Computed values

ReSTe (R3m) was studied in rVV10, where its elastic stiffness constant C13 equals 30.69 GPa, its elastic stiffness constant C33 equals 54.70 GPa, its elastic stiffness constant C44 equals 6.03 GPa and its ν_VRH equals 0.339.
Within HSEsol, trigonal ordered W0.25Mo0.75S0.5Se1.5 (P3m1) is found to have a computed smallest valence-to-conduction band gap at the same k-point of 1.095 eV.
Within GFN1-xTB (tight binding), hexagonal boron monophosphide (P6_3/mmc) (remark: doubtful: it relaxed to a cell whose proportions differ from the given one's by over 8%) is found to have an average volume per atom of 11 Å³ per atom. In the lab, BP (F-43m) shows a volume of 11.77 Å³/atom (diffraction).
orthorhombic Pt3SnS4 (Pmmm) was studied in DFT (LDA), where its formation energy equals -0.4 eV atom⁻¹.
Within vdW-DF, PbF2 (Fm-3m) (-2.4% biaxial strain in the (001) plane) (remark: doubtful) is found to have a hole eff. mass (directional harmonic avg.) of 4.667 mₑ.
Within SevenNet-0 (machine-learned potential), cubic ordered Cd0.5Zn0.5Sc2O4 (F-43m) is found to have a Hill shear modulus of 54.27 GPa, an E_Hill of 144.1 GPa, an elastic stiffness constant C11 of 193.6 GPa, an elastic stiffness constant C12 of 111.7 GPa and an elastic stiffness constant C44 of 65.55 GPa.
orthorhombic lead(II) zirconate (Amm2) was studied in PET-MAD-S 1.6 (machine-learned potential), where its average volume per atom equals 15 Å³ per atom. Measurements on it find a volume of 14.36 Å³/atom (diffraction).
Within MACE-MPA-0 (machine-learned potential), monoclinic ordered NiSi0.25Ge0.75 (Pm) (-0.8% biaxial strain in the (100) plane) is found to have a strain energy E_s of 0.819 meV atom⁻¹ and an average in-plane stress (tensile positive) of -1.241 GPa.
Within DFT-PBE, monoclinic HfSi3O8 (C2/m) (remark: without LO-TO splitting) is found to have a highest Γ-point phonon frequency of 860 cm^-1.
Within GFN1-xTB (tight binding), trigonal zirconium(IV) selenide (P-3m1) (-4.5% uniaxial strain along [11-20], other dimensions held) (remark: doubtful: it relaxed to a cell whose proportions differ from the given one's by over 8%; without LO-TO splitting) is found to have a highest Γ-point phonon frequency of 211 cm^-1.
Within PET-MAD-S 1.6 (machine-learned potential), a sheet of HfSTe (+0.5% biaxial strain in its plane) is found to have a strain energy E_s of 0.534 meV atom⁻¹ and a mean in-plane 2D stress (positive = tensile) of 0.400 N/m.
Within DFT-PBEsol, cubic ordered Si0.5Sn0.5 (Pm-3m) is found to have an average Fermi velocity of 13.62 10⁵ m/s and a total-energy difference E − E_P3m1 of 227.9 meV atom⁻¹.
Cu2MnGaSe4 (I-4) (-1% uniaxial strain along [001]) was studied in DFT-PBEsol, where its unit-cell parameter a equals 5.546 Å, its lattice parameter c equals 11.08 Å, its mass density equals 5.534 g cm⁻³, its mean distance to the closest neighbouring atom equals 2.387 Å, its shortest Ga–neighbor distance in the first coordination shell equals 2.427 Å and its maximum first-shell Ga–neighbour separation r_max equals 2.427 Å.
tetragonal ordered PbSe0.5S0.5 (P4/mmm) (+2.4% uniaxial strain along [001]) was studied in DFT-PBE, where its strain energy E_s equals 5.269 meV atom⁻¹ and its uniaxial stress (+ tensile, − compressive) equals 2.377 GPa.
Within DFT (LDA), hexagonal SnSSe (P6_3mc) is found to have an electronic density of states near the Fermi level (within about 0.2 eV) of 0.401 states/eV per atom.
Within SCAN, trigonal NiCo2Ti2Si4 (P3m1) is found to have an electronic density of states near the Fermi level (within about 0.2 eV) of 0.474 states/eV per atom.